DFT results

crystal & symmetry & system & experimental value & method & remark & result \\
\hline
Sr$_{2}$TeBr$_{2}$ & R$\bar{3}$m & uniaxial strain ∥ [0001]: +1.5% & - & rev-vdW-DF2 & - & softest optical mode frequency at q = 0 (negative if unstable) 54.41 cm⁻¹ \\
NaSrP & F$\bar{4}$3m & - & - & PBEsol+D3 & - & softest optical mode frequency at q = 0 (negative if unstable) 163.9 cm⁻¹ \\
Ba$_{3}$SnO$_{4}$ & I4/mmm & - & - & optB88-vdW & - & volume 20.3 Å³ per atom \\
In$_{3}$AlNSb$_{3}$ & Cm & - & - & GGA-PBEsol & - & calculated density 6.330 g/cc; mean nearest-neighbor separation 2.443 angstrom; lattice constant a 14.15 angstrom; length of lattice vector b 3.120 angstrom; cell length c 9.147 angstrom; β (conventional cell) 102.8 ° \\
Y$_{2}$InSbO$_{7}$ & Ama2 & - & - & MACE-MPA-0 (machine-learned potential) & - & compression modulus 150 GPa \\
Na2WO4 & I-42m & - & Na2WO4 (Fd-3m): volume = 13.59 Å³/atom (298 K, diffraction) & HSE & - & volume 19.2 Å³ per atom \\
Cs2Cd2SnTe4 & C2/m & - & - & r²SCAN+SOC & - & formation energy -0.79 eV per atom \\
Al2SeS & P2/m & - & - & rVV10 & - & volume 24.1 Å³ per atom \\
Sc$_{3}$CoAl$_{3}$Ge$_{2}$ & P$\bar{6}$2m & - & - & GGA-PBEsol & - & compression modulus 110 GPa \\
CdHg6Se5Te2 & R3m & - & - & SevenNet-l3i5 (machine-learned potential) & without LO-TO splitting & top zone-centre optical mode 176 cm⁻¹ \\
Ta$_{2}$V$_{2}$WMn & P4mm & - & - & GGA-PBEsol & - & compression modulus 236 GPa \\
ordered In$_{0.5}$Al$_{0.5}$As$_{0.25}$Sb$_{0.75}$ & Pmm2 & constrained to the In$_{2}$Ga$_{2}$AsSb$_{3}$ lattice & - & GGA-PBEsol & without LO-TO splitting & top zone-centre optical mode 324 cm⁻¹ \\
Cu$_{3}$VS$_{2}$Te$_{2}$ & Cmm2 & - & - & mBEEF & - & m$_{h}$* (harmonic average over directions) 0.462 mₑ \\
Ca$_{2}$AgAu & Amm2 & - & - & rev-vdW-DF2 & - & DOS within ~0.2 eV of E$_{F}$ 0.578 states/eV per atom; Fermi velocity averaged over the Fermi surface 5.176 10⁵ m/s \\
Ga$_{2}$AlP$_{2}$As & I$\bar{4}$m2 & (001)-plane biaxial strain: -2.25% & - & DD-RSH-CAM & - & computed min. direct gap 2.429 eV \\
ordered GeS$_{0.25}$Se$_{1.75}$ & P3m1 & - & - & r²SCAN+rVV10 & - & computed band gap 0.00 eV \\
γ-SrRh$_{2}$As$_{2}$ & - & uniaxial strain ∥ [001]: +2.4% & - & r²SCAN & without LO-TO splitting & top zone-centre optical mode 249 cm⁻¹ \\
ScZrZn$_{6}$ & P$\bar{6}$m2 & - & - & r²SCAN+D3(BJ)-ATM & - & volume 15.8 Å³ per atom \\
ordered Ba$_{0.5}$Sr$_{0.5}$CuAs & P$\bar{3}$m1 & - & - & HSE & - & elastic constant C$_{44}$ 36.30 GPa; Poisson's ratio from the Hill-averaged bulk and shear moduli 0.207; aggregate compressional wave velocity V$_{P}$ 4.392 km/s; S-wave velocity of the polycrystalline material 2.669 km/s; Debye temperature from elastic wave velocities 304.7 K \\
cubic perovskite BaZrO$_{3}$ & - & - & smallest direct gap = 5.3 eV (cubic perovskite, Γ-Γ) & r²SCAN & - & computed min. direct gap 3.959 eV \\
GaAl$_{2}$Sb$_{3}$ & Cmc2$_{1}$ & - & - & r²SCAN+D3(BJ)-ATM & - & formation energy -0.22 eV per atom \\
MgPb2SnTe4 & C2/m & at 3 GPa & - & HSE & - & volume 30.0 Å³ per atom \\
FeRuSi$_{8}$ & Cmmm & - & - & SevenNet-0 (machine-learned potential) & - & compression modulus 111 GPa \\
Hf$_{6}$Mo$_{3}$TlIn$_{2}$ & Cmmm & - & - & HSE & - & DOS within ~0.4 eV of E$_{F}$ 0.390 states/eV per atom; ΔH$_{mix}$ relative to Hf$_{2}$MoIn (P4/mmm) and Hf$_{2}$MoTl (P4/mmm) 0.686 meV per atom \\